Computed values

We ran LDA on a Cu dopant on an Ag site (12-fold site) in Ag5Pt5Sr2 (#47) (1 in every 10 substituted) (remark: doubtful: it includes the strain energy of another functional's geometry) and found that its substitution energy is 0.02 eV. We ran BEEF-vdW on a Ga dopant on an Al site in AlCu7 (#225) (1 in every 4 substituted) and found that its substitution energy is 0.30 eV. We ran r2SCAN on Cu9Ni3Y (#2) and found that its lattice constant a is 4.764 Å, its lattice constant b is 6.293 Å and its lattice constant c is 6.315 Å. When Sc2As (#129) is calculated with TPSS, the density of states within about 0.4 eV of the Fermi level is 0.764 states/eV per atom. When a (001)-oriented InRhLa4 surface (#15) (11.2 Å thick film) is calculated with HSE06 (remark: doubtful: it includes the strain energy of another functional's geometry), the surface energy is 0.82 J/m². We ran rVV10 on TaCoTe5 (Cmcm) and found that its bulk modulus is 40 GPa. When SnZr2 (#129) is calculated with SCAN+rVV10, the theoretical band gap is 0.00 eV. When Te substituting for Si in chalcopyrite MgSiAs2 (I-42d) (1 in 8) is calculated with HSE06 (remark: doubtful: it includes the strain energy of another functional's geometry), the substitution energy is 2.56 eV. When a (100)-oriented GaRb4I5 surface (#79) (22.5 Å thick film) is calculated with rev-vdW-DF2 (remark: doubtful: it includes the strain energy of another functional's geometry), the surface energy is 0.18 J/m². We ran MGGAC on AlLiKCsH6 (#216) and found that its hole mass (harmonic mean over directions) is 0.764 m_e. We ran MACE-MPA-0 (machine-learned potential) on AgW7 (#65) and found that its energy of formation is 0.17 eV per atom. When a Pt dopant on an Au site in Zn2Cu5Au (#55) (1 in every 4 substituted) is calculated with r2SCAN, the substitution energy is -0.80 eV. When AlIn3P2As2 (#42) is calculated with GLLB-SC, the theoretical band gap is 1.43 eV. We ran r2SCAN on AlCuTeS (#81) and found that its energy of formation is -0.65 eV per atom. We ran DD-PBE0 on Sn substituting for Al in ZnAl2Se4 (I-42m) (1 in 10) and found that its theoretical widest gap near the Fermi level is 1.270 eV, its theoretical gap between filled and empty levels is 0.794 eV, its net spin moment of the cell is 1 μB and its largest spin moment on one atom is 0.177 μB. In the lab, undoped ZnAl2Se4 (I-4) shows a band gap of 3.52 eV (13 K, optical energy gap). When a nanosheet of VSe5 (#63) (2-layer) is calculated with rVV10, the work function is 4.76 eV. When a neutral S vacancy defect (site 4 of 5) in Mo3TiS5Se3 (#8) (24-atom host supercell, chemical potentials taken from the elemental phases) is calculated with PET-OMat-S (machine-learned potential) (remark: doubtful: it includes the strain energy of another functional's geometry), the defect formation energy is 3.11 eV. We ran r2SCAN on Se substituting for O in zircon-type ScVO4 (I41/amd) (1 in 24) and found that its substitution energy is 4.98 eV. We ran r2SCAN on a Bi dopant on a Mo site in MoBaO3 (#194) (1 in every 8 substituted) and found that its substitution energy is 3.28 eV. When a (100)-oriented Hf6CN5 surface (#12) (20.3 Å thick film) is calculated with r2SCAN, the density of states within about 0.2 eV of the Fermi level is 0.252 states/eV per atom. When the (110) surface of Ti2Ni2AlBi (I-42d) (6.2 Å film) is calculated with PBEsol, the surface energy is 1.89 J/m². We ran vdW-DF3-opt1 on a thin film exposing the (001) face of ZnNaCsS2 (thickness ≈ 8 Å, indices referred to the ordered cell, Te substituted for the outermost S) and found that its theoretical band gap is 1.78 eV. We ran SevenNet-0 (machine-learned potential) on L10 RhV and found that its energy of formation is -0.37 eV per atom. We ran HSE06 on a Nb dopant on a Zr site in TiZrBa2O6 (#225) (1 in every 4 substituted) and found that its theoretical widest gap near the Fermi level is 3.488 eV and its theoretical gap between filled and empty levels is 0.000 eV. Experimentally, undoped TiZrBa2O6 (alloy, Pm-3m) has a band gap of 3.3 eV (diffuse reflectance). We ran HISS on Sr2UNiO6 (Fm-3m) and found that its net moment is 0.20 μB per atom. We ran r²SCAN+SOC on a (100)-oriented AlAu surface (#62) (12.4 Å thick film) and found that its work function is 4.35 eV. When a Cu dopant on a Sn site in SnTi2 (#194) (1 in every 12 substituted) is calculated with r2SCAN, the density of states within about 0.4 eV of the Fermi level is 0.879 states/eV per atom. We ran PBEsol on a (10-10)-oriented NiCo3 surface (#194) (8.5 Å thick film) and found that its density of states within about 0.2 eV of the Fermi level is 0.840 states/eV per atom, its spin polarisation near the Fermi level is -60.62 % and its largest spin moment on one atom is 1.854 μB. We ran r²SCAN+SOC on an Al dopant on a Zn site (site 2 of 2) in BiZn3Pd12 (#123) (1 in every 6 substituted) (remark: doubtful: it includes the strain energy of another functional's geometry) and found that its substitution energy is -1.16 eV. We ran HSE12 on a thin film exposing the (110) face of IrW (film thickness ~8 Å, {100}-oriented with respect to the parent cubic axes, Co in place of the outermost Ir) (remark: doubtful) and found that its work function is 4.07 eV. When an Au dopant on a Zn site in zinc tungstate (#13) (1 in every 4 substituted) is calculated with r²SCAN+D3(BJ)-ATM, the theoretical widest gap near the Fermi level is 0.981 eV and the theoretical gap between filled and empty levels is 0.143 eV. When a Te dopant on a S site (site 6 of 8) in AsS2 (#4) (dopant: Te, 6.25%) is calculated with rVV10, the lattice constant a is 7.292 Å, the lattice constant b is 10.28 Å, the lattice constant c is 7.960 Å, the mean distance from the doped site to its 2 nearest neighbours is 2.678 Å and the change in volume per atom is 3.540 %.